First-principles data

## FeCo3Al2 (P4/mmm, #123)
DFT (r2SCAN) results
cell volume per atom: 11.4 Å3/atom

## AgBi (P6_3/mmc, #194)
r2SCAN+rVV10 results
cell volume per atom: 25.1 Å3/atom

## Co3GeSe5 (P2/m, #10)
DFT (r2SCAN) results
cell volume per atom: 16.7 Å3/atom

## chalcopyrite silver indium ditelluride
DFT (r2SCAN) results
cell volume per atom: 34.1 Å3/atom
lab value: volume = 33.02 Å³/atom (diffraction)

## KZrS2F (Pnma, #62)
r2SCAN+rVV10 results
cell volume per atom: 23.8 Å3/atom

## Rh2InTe (P21/c)
r2SCAN+rVV10 results
cell volume per atom: 18.6 Å3/atom

## karrooite (magnesium dititanate) (Cmcm, #63)
hybrid DFT (HSE06) results
cell volume per atom: 11.3 Å3/atom
lab value: volume = 11.37 Å³/atom (diffraction)

## LiAlTe2 (I-42d)
r2SCAN+rVV10 results
cell volume per atom: 29.6 Å3/atom

## La3Ni4As4 (Immm, #71)
r2SCAN+rVV10 results
cell volume per atom: 18.8 Å3/atom

## Y2MnAl3 (R-3m, #166)
DFT (PBEsol) results
cell volume per atom: 19.2 Å3/atom

## tetragonal lanthanum carbide (I4/mmm, #139)
DFT (r2SCAN) results
cell volume per atom: 17.1 Å3/atom
lab value: volume = 16.95 Å³/atom (diffraction)

## BaLaF5 (C2/c, #15)
r2SCAN+rVV10 results
cell volume per atom: 16.2 Å3/atom

## AlB2-type scandium diboride (P6/mmm, #191)
DFT (r2SCAN) results
cell volume per atom: 10.1 Å3/atom
lab value: volume = 10.08 Å³/atom (diffraction)

## Ag2ZnMnO4 (P2/m, #10)
r2SCAN+U results
cell volume per atom: 12.0 Å3/atom

## Fe5Ir3 (Cmmm)
DFT (r2SCAN) results
cell volume per atom: 13.2 Å3/atom

## Co2Mn3O8 (Pmn2_1, #31)
hybrid DFT (HSE06) results
cell volume per atom: 10.1 Å3/atom
lab value: volume = 10.16 Å³/atom (diffraction)